Computed values

crystal  symmetry  system  method  remark  theoretical band-gap energy [eV]  measured
1T-tin(IV) selenide  -  +2% biaxial strain in the (0001) plane  GW (G₀W₀@PBE)  -  0.47  unstrained SnSe2 (P-3m1): band gap = 1.02 eV
NaNbS2  P63/mmc  +3% biaxial strain in the (10-10) plane  DFT-PBE  -  0.47  -
ScGaAl2N4  Pm  -  GW (G₀W₀@PBE)  -  4.42  -
wurtzite boron nitride  -  +3% uniaxial strain along [11-20], other dimensions held  HSE06@PBE  -  6.59  unstrained BN (phase not stated): band gap = 6.4 eV (300 K, indirect)
CaPtO3  Cmcm  at 4 GPa  DFT-r2SCAN  -  1.57  -
CaTiCo10  P6/mmm  -4.5% biaxial strain in the (0001) plane  DFT-PBEsol  doubtful  0.00  -
YScAl2O6  I-42m  -  PBEsol0  -  5.41  -
tetragonal rutile stannic oxide  -  -  HSEsol  -  2.63  band gap = 3.6 eV (tetragonal)
Ga4Sb3Bi  Cm  -  LAK  doubtful: so small a gap may close between the k-points  0.09  -
Zn2GeSiN4  Pc  -  HSE06@PBE  -  4.19  -
Hg2SSe  Cm  -  TASK  -  0.19  -
Sr2RuHfO6  P4/mmm  at 8 GPa  LAK  -  0.00  -
t-hafnia  -  -  DFT-r2SCAN  -  4.78  HfO2 (phase not stated): band gap = 5.65 eV (indirect)
niobium phosphide  I41md  -1% uniaxial strain along [110]  DFT-PBE  -  0.00  unstrained NbP (non-centrosymmetric tetragonal, I41md): band gap = 0 eV (metallic, no gap)
InAl3N4  P3m1  -3.6% uniaxial strain along [0001]  HSE06@PBE  -  2.89  -
cubic silver(I) oxide  Pn-3m  -1.5% biaxial strain in the (001) plane  BLYP  -  0.00  unstrained Ag2O (Pn-3m): band gap = 1.4 eV
HfSi5C6  P3m1  -  DFT-PBEsol  -  0.97  -
tetragonal BTO  P4mm  +2% biaxial strain in the (110) plane  DFT-HSE06  -  3.19  BaTiO3 (P4mm): band gap = 3.3 eV (n-type)
ZrMo3Fe3Si6  Cmm2  -  PW91  not the ground state  0.00  -
zinc-blende silicon carbide  -  +1.2% shear strain between [001] and [110]  DFT-PBEsol  -  1.17  unstrained SiC (3C, F-43m): band gap = 2.39 eV (298 K)
Ni3Fe  R-3m  at 6 GPa  DFT-r2SCAN  -  0.00  -
calcium cyanamide  R-3m  +2.4% uniaxial strain along [11-20]  DFT-PBE  -  3.47  -
beta-tetraphosphorus pentasulfide  -  +1.5% uniaxial strain along [001]  DFT (LDA)  -  2.07  -
Cu2InAlO4  P-3m1  at 4.5 GPa  vdW-DF-C09  -  0.65  -
Mo2SeTe3  P3m1  -0.75% biaxial strain in the (0001) plane  DFT-HSE06  -  1.03  -
PbSn3O4  -  2D form, +2.4% uniaxial strain along a shortest lattice vector, other dimensions held  HSE06@PBE  -  3.39  -
anti-K2NiF4-type Sr4Sb2O  -  -  HSE06@PBE  -  1.67  -
MgCdZn2S4  P3m1  +1% biaxial strain in the (0001) plane  HSE06@PBE  -  2.90  -
BaPO3  P21/c  -  DFT-PBE  -  5.27  -
CdZnS2  P-4m2  +1% biaxial strain in the (110) plane, other dimensions held  GLLB-SC  -  2.52  -
ZnSn2GeO4  Cm  -  HSE06@PBE  -  2.14  -
GdAlO3  R-3c  -  DFT-HSE06  -  6.43  GdAlO3 (Pnma): optical gap = 7.08 eV (host exciton energy)